When rhombohedral BiAsTeSe2 [No. 160] is calculated with HSE06, the calculated direct band gap is 0.69 eV, the calculated band gap in the presence of spin-orbit coupling is 0.24 eV and the calculated smallest same-k valence-to-conduction gap with SOC is 0.24 eV.

When monoclinic AgRb3Cs2Cl6 [No. 12] is calculated with HSE06, the calculated direct band gap is 4.73 eV and the calculated band gap in the presence of spin-orbit coupling is 4.66 eV.

We ran r2SCAN on monoclinic Sn2PdNiTi2 [No. 6] and found that its calculated direct band gap is 0.43 eV and its calculated band gap in the presence of spin-orbit coupling is 0.32 eV.

We ran GW (G0W0@r²SCAN) on hexagonal SnNaP [No. 186] and found that its calculated direct band gap is 2.00 eV, its renormalisation factor Z at the valence-band maximum is 0.75, its Z(CBM) is 0.78, its calculated band gap in the presence of spin-orbit coupling is 1.33 eV and its calculated smallest same-k valence-to-conduction gap with SOC is 1.99 eV. Experimentally, it has a band gap of 0.95 eV (powder, diffuse reflectance).

When monoclinic MgLiCsS2 [No. 12] is calculated with HSE06, the calculated direct band gap is 4.30 eV and the calculated band gap in the presence of spin-orbit coupling is 4.29 eV.

When rhombohedral NpCdCa2O6 [No. 146] is calculated with HSE06, the calculated direct band gap is 3.93 eV.

We ran HSE06 on monoclinic PuTbNa2Te4 [No. 10] (remark: 4f levels left out) and found that its calculated direct band gap is 1.75 eV.

When triclinic C16H15NOS [No. 1] is calculated with HSE06, the calculated direct band gap is 3.04 eV and the calculated band gap in the presence of spin-orbit coupling is 2.86 eV.

We ran HSE06 on orthorhombic ScLa3Se6 [No. 58] and found that its calculated direct band gap is 0.87 eV and its calculated band gap in the presence of spin-orbit coupling is 0.81 eV.

When orthorhombic Ti2Gd2O7 [No. 36] is calculated with HSE06, the calculated direct band gap is 5.03 eV. Experimentally, Ti2Gd2O7 (cubic pyrochlore, Fd-3m) has a band gap of 3.5 eV.

We ran HSE06 on rhombohedral PaLaSr2S6 [No. 146] and found that its calculated direct band gap is 3.37 eV, its calculated band gap in the presence of spin-orbit coupling is 3.18 eV and its calculated smallest same-k valence-to-conduction gap with SOC is 3.21 eV.

When tetragonal CeOF2 [No. 123] is calculated with HSE06, the calculated direct band gap is 3.90 eV, the calculated band gap in the presence of spin-orbit coupling is 3.58 eV and the calculated smallest same-k valence-to-conduction gap with SOC is 3.74 eV.

We ran HSE06 on orthorhombic RhBaOF4 [No. 57] and found that its calculated direct band gap is 0.83 eV.

When monoclinic RuSr2Na3O6 [No. 12] is calculated with HSE06, the calculated direct band gap is 3.07 eV.

When triclinic VAgICl6 [No. 1] is calculated with HSE06, the calculated direct band gap is 1.96 eV and the calculated band gap in the presence of spin-orbit coupling is 1.83 eV.

We ran r2SCAN on Ag3PdSc3O8 [C2/m] and found that its calculated direct band gap is 1.38 eV.

We ran HSE06 on K4Mn3F10 [I4/mmm] and found that its calculated direct band gap is 5.07 eV.

When monoclinic PuPbRb2Se4 [No. 10] is calculated with HSE06, the calculated direct band gap is 0.88 eV.

When triclinic W2AlMnO8 [No. 2] is calculated with HSE06, the calculated direct band gap is 1.04 eV.

When monoclinic FeCoLaCaO6 [No. 7] is calculated with HSE06, the calculated direct band gap is 1.82 eV.

We ran HSE06 on monoclinic ReKCsS4 [No. 11] and found that its calculated direct band gap is 0.63 eV.

We ran r2SCAN on tetragonal Ag2BaO4 [No. 88] and found that its calculated direct band gap is 1.38 eV.

When KSrBe2(BO3)2F [P63/m] is calculated with GW (G0W0@r²SCAN), the calculated direct band gap is 8.47 eV, the renormalisation factor Z at the valence-band maximum is 0.81, the Z(CBM) is 0.88, the calculated band gap in the presence of spin-orbit coupling is 8.26 eV and the calculated smallest same-k valence-to-conduction gap with SOC is 8.47 eV.

When monoclinic TaS3 [No. 11] is calculated with HSE06, the calculated direct band gap is 0.74 eV, the calculated band gap in the presence of spin-orbit coupling is 0.49 eV and the calculated smallest same-k valence-to-conduction gap with SOC is 0.72 eV. When TaS3 (orthorhombic, C2221) is measured, the band gap is 0.11 eV (charge-density-wave (Peierls) gap 2Δ, below the Peierls transition, magnetic susceptibility vs temperature).

When triclinic NiAgLi2F6 [No. 1] is calculated with r²SCAN+U, the calculated direct band gap is 0.95 eV.

When orthorhombic AuLaBaTe3 [No. 62] is calculated with HSE06, the calculated direct band gap is 1.38 eV, the calculated band gap in the presence of spin-orbit coupling is 1.17 eV and the calculated smallest same-k valence-to-conduction gap with SOC is 1.17 eV.

We ran HSE06 on orthorhombic Pu2RbF7 [No. 65] and found that its calculated direct band gap is 3.75 eV.

We ran HSE06 on tetragonal SnIn2CdAs4 [No. 121] and found that its calculated direct band gap is 0.34 eV, its calculated band gap in the presence of spin-orbit coupling is 0.24 eV and its calculated smallest same-k valence-to-conduction gap with SOC is 0.24 eV.

When rhombohedral TcH6F12 [No. 148] is calculated with HSE06, the calculated direct band gap is 2.05 eV.

When orthorhombic InCuLa2S5 [No. 62] is calculated with HSE06, the calculated direct band gap is 1.87 eV and the calculated band gap in the presence of spin-orbit coupling is 1.83 eV.

We ran HSE06 on monoclinic NaAgC2N2 [No. 15] and found that its calculated direct band gap is 3.89 eV and its calculated band gap in the presence of spin-orbit coupling is 3.69 eV.

We ran HSE06 on trigonal Sn2Rb2SbP [No. 156] and found that its calculated direct band gap is 0.62 eV, its calculated band gap in the presence of spin-orbit coupling is 0.36 eV and its calculated smallest same-k valence-to-conduction gap with SOC is 0.36 eV.